monoclinic SrAl2O4 [P2_1] by vdW-DF-cx → a-axis length 5.182 Å, length of lattice vector b 8.813 Å, c-axis lattice parameter 8.421 Å, interaxial angle β 93.57 degrees; vs measured: a = 8.444, b = 8.822, c = 5.16 Å (298 K, powder diffraction, on the paper's own axes)
Fe3Al [Fm-3m] by vdW-DF3-opt2 → a-axis length 5.693 Å; vs measured: a = 5.793 Å (D03, XRD)
monoclinic Pb3Bi(PO4)3 [Cc] by r²SCAN+rVV10 → a-axis length 10.351 Å, length of lattice vector b 14.616 Å, c-axis lattice parameter 8.952 Å, interaxial angle β 125.25 degrees
monticellite (CaMgSiO4) by revPBE → a-axis length 11.330 Å, length of lattice vector b 6.481 Å, c-axis lattice parameter 4.903 Å; vs measured: a = 11.11, b = 6.389, c = 4.828 Å (diffraction, on the paper's own axes)
orthorhombic BaBr2 [Pnma] by PBEsol → a-axis length 8.155 Å, length of lattice vector b 4.903 Å, c-axis lattice parameter 9.832 Å; vs measured: a = 8.276, b = 4.956, c = 9.919 Å (quoted from Brackett et al., on the paper's own axes)
ilmenite NaBiO3 by vdW-DF2 → a-axis length 5.785 Å, c-axis lattice parameter 16.067 Å; vs measured: a = 5.567, c = 15.989 Å (neutron powder diffraction)
HgF2 [Fm-3m] by r²SCAN+rVV10 → a-axis length 5.521 Å; vs measured: a = 5.55 Å (fluorite type (C1))
half-Heusler LiCdP by r²SCAN0 → a-axis length 6.071 Å; vs measured: a = 6.087 Å (experimental value quoted from Pearson's Handbook)